Formula & Space group & Case & Method & Remark & Result & observed \\
\hline
CsAg$_2$BrCl$_2$ & Cmcm & - & DFT (r2SCAN) & - & effective mass of electrons 0.43 m0 & - \\
VPdIr$_2$Pt$_2$ & C2/m & 1 + 1 superlattice & hybrid DFT (HSE06) & - & theoretical band gap E$_g$ 0.00 eV & - \\
Rh2Ag & P-3m1 & - & DFT (r2SCAN) & - & elastic stiffness constant C$_{33}$ 307.7 GPa; elastic stiffness constant C$_{44}$ 56.22 GPa; Voigt-Reuss-Hill Poisson ratio ν$_{VRH}$ 0.316; longitudinal sound speed in the polycrystalline material 5.098 km s⁻¹; S-wave velocity of the polycrystalline material 2.645 km s⁻¹; θ$_D$ from the mean sound velocity 358.9 K & - \\
ZrTiSeTe$_3$ & Pm & - & r2SCAN+D3(BJ) & - & ΔH$_f$ -1.05 eV atom⁻¹ & - \\
CoCu$_2$Ni$_2$ & I4mm & - & hybrid DFT (HSE06) & - & theoretical band gap E$_g$ 0.00 eV & - \\
Co$_6$AlGa & P4/nmm & 2 + 2 superlattice & DFT (PBEsol) & - & ρ 8.432 g/cm^3; average distance from each atom to its closest neighbor 2.474 angstrom; a 3.625 angstrom; average distance d$_{avg}$ from Ga to the 12 nearest atoms 2.508 angstrom; average distance d$_{avg}$ from Al to the 12 nearest atoms 2.502 angstrom & - \\
hcp tantalum & - & - & EAM (force field) & doubtful: it relaxed to a cell whose proportions differ from the given one's by over 8% & volume 17.7 Å³ per atom & Ta (P-421m): volume 18.41 Å³/atom (diffraction) \\
Hf$_2$IrPdSi$_2$ & Pmc2$_1$ & 1 + 1 superlattice & DFT (r2SCAN) & - & ρ 12.44 g/cm^3; average distance from each atom to its closest neighbor 2.546 angstrom; a 3.876 angstrom; b lattice parameter 7.502 angstrom; c 6.532 angstrom; average distance d$_{avg}$ from Pd to the 12 nearest atoms 2.814 angstrom & - \\
Rb$_2$SrCaAsP & Pm & 2 + 2 superlattice & hybrid DFT (HSE06) & - & ΔH$_f$ -0.85 eV atom⁻¹ & - \\
CaCuAuSn$_2$ & P2/m & 1 + 1 superlattice & PET-MAD-S 1.6 (machine-learned potential) & - & B$_0$ 68 GPa & - \\
Ba$_2$Ga$_6$SiGe & Amm2 & 1 + 1 superlattice & PET-MAD-S 1.6 (machine-learned potential) & - & B$_0$ 51 GPa & - \\
VMoWSi3C6 & P3m1 & 2 + 2 superlattice & PET-MAD-S 1.6 (machine-learned potential) & - & ΔH$_f$ 0.08 eV atom⁻¹ & - \\